DFT results

When MgPb$_{3}$S$_{2}$Se$_{2}$ (space group R$\bar{3}$m) is calculated with DFT-PBEsol (remark: doubtful: the gap is so narrow that the bands may be crossed or inverted), the theoretical min. direct gap is 0.475 eV.

When I$_{4}$InNaRb$_{2}$ (space group P2/m) is calculated with PBE0, the theoretical min. direct gap is 4.264 eV.

We ran DFT-HSE06 on ordered Ba$_{0.5}$Ca$_{0.5}$Ga$_{2}$O$_{4}$ (space group Imm2) (at p = 10 GPa) and found that its theoretical min. direct gap is 5.164 eV.

We ran vdW-DF3-opt1 on ordered Cs$_{1.5}$Rb$_{0.5}$Te (space group P$\bar{4}$m2) and found that its theoretical min. direct gap is 1.728 eV.

We ran GW (G₀W₀@PBEsol) on RbK3Zn2As2H2 (space group Pm) (-3.6% uniaxial strain along [001], other dimensions held) and found that its theoretical min. direct gap is 2.771 eV.

We ran SCAN on rhombohedral β-CCuNS and found that its theoretical min. direct gap is 2.741 eV. Experiment gives CCuNS (rhombohedral beta-CCuNS, R3m) a smallest direct gap of 3.84 eV (film, UV-vis absorption).

When CoAsO4 (space group C2/m) is calculated with HSE06+D3(BJ), the theoretical min. direct gap is 4.619 eV, the shear modulus (VRH average) is 63.53 GPa, the E$_{VRH}$ is 155.3 GPa and the ν$_{VRH}$ is 0.222.

We ran DD-RSH-CAM on Hf$_{2}$S$_{2}$Se$_{4}$Zr (space group C2/m) (-1% (001) biaxial strain) and found that its theoretical min. direct gap is 1.500 eV.